First-principles data

[r²SCAN] RbKLi2Te2 (P4mm) (remark: doubtful): harmonic average of the effective mass of holes over crystal directions = 0.864 m_0
[PET-OMAD-S (machine-learned potential)] WPt2 (Immm), +1% biaxial strain in the (001) plane: strain energy per atom = 5.330 meV/atom, half-trace of the in-plane stress tensor (compression negative) = 5.589 GPa
[r²SCAN] InGaZnO4 (R3m), +1% strain applied along the [0001] axis: strain energy per atom = 0.694 meV/atom, tension-positive uniaxial stress = 1.923 GPa
[r²SCAN] AlPt2Zn2Ga2 (R-3m), using the MgPt2Zn2Ga2 cell parameters: calculated energy band gap = 0.0 eV
[PBEsol+DMFT] Rh2FeGa (P4/mmm): calculated energy band gap = 0.0 eV
[GGA-PBEsol] SrTa2S5O (Cm), +2% strain applied along the [001] axis: calculated minimum direct energy gap = 1.219 eV
[r²SCAN] SbSO3F (P21/m): highest zone-center phonon frequency of the computed cell = 990.3 cm-1
[GGA-PBEsol] TiZn2Si (P4/mmm), +2% (001) biaxial strain: frequency of the lowest Γ-point optical mode (negative values denote imaginary frequencies) = 149.8 cm-1
[HSE12s] Cu3Al (P4/mmm): D(E) averaged from about 0.4 eV below to about 0.4 eV above EF = 0.217 states/eV per atom
[MACE-MPA-0 (machine-learned potential)] Y3LuGa3B (Cm): formation energy from the elements = -0.5 eV atom⁻¹
[DFT-LDA] Ti2PtAl3 (Cmmm): D(E) averaged from about 0.2 eV below to about 0.2 eV above EF = 0.676 states/eV per atom
[PET-MAD-S 1.6 (machine-learned potential)] RbNaSn2Cl6 (R3): bulk modulus = 7 GPa
[r²SCAN] MnRu2Bi (Fm-3m): volumetric mass density = 12.19 g/cm3, mean nearest-neighbour (NN) spacing = 2.742 Å, a-axis lattice constant = 6.333 Å, avg. NN distance at the Bi site (8 neighbors) = 2.742 Å
[r²SCAN+D3(BJ)] Sb2Se2BrCl (Cm): volumetric mass density = 4.912 g/cm3, mean nearest-neighbour (NN) spacing = 2.821 Å, a-axis lattice constant = 26.17 Å, unit-cell edge length b = 4.000 Å, lattice constant c = 6.919 Å, conventional unit cell angle β = 105.3 °
[HSE12s] MoPtNi2 (I-4m2): calculated energy band gap = 0.0 eV
[r²SCAN] CsKNa2Te2 (P-3m1): effective mass of electrons = 0.25 m_0
[HSE] Zn2CdSe3 (Cmc2_1) (remark: doubtful: it includes the strain energy of another functional's geometry): energy of mixing ΔE_mix (reference states: CdSe and ZnSe, both in space group P63mc) = 3.851 meV/atom
[r²SCAN] MoMn4 (I4/m) (remark: doubtful): frequency of the lowest Γ-point optical mode (negative values denote imaginary frequencies) = 80.79 cm-1
[r²SCAN] CaCdAgIn (F-43m): D(E) averaged from about 0.2 eV below to about 0.2 eV above EF = 0.303 states/eV per atom, ⟨vF⟩ = 9.482 10⁵ m/s
[r²SCAN] CaMgSe2 (Cmcm) (remark: without LO-TO splitting): top zone-centre optical mode = 318 cm-1
[r²SCAN+D3(BJ)] BaSr4N2Se2 (C2/m): V/N = 27 Å³ per atom
[PET-OMAD-S+D3(BJ) (machine-learned potential)] CO2 (Pnma), at a pressure of 2 GPa (remark: without LO-TO splitting): top zone-centre optical mode = 2397 cm-1 [lab value: CO2 (alpha-CO2 (cubic), Pa-3): highest zone-centre phonon 2344 cm⁻¹ (film, 65 K, infrared transmission spectroscopy)]
[GGA-PBEsol] ZnHgSn2As4 (I-4): bulk modulus = 58 GPa
[GGA-PBEsol] InGa5As3Sb3 (P3m1), +1.6% biaxial strain in the (0001) plane (remark: without LO-TO splitting): top zone-centre optical mode = 249 cm-1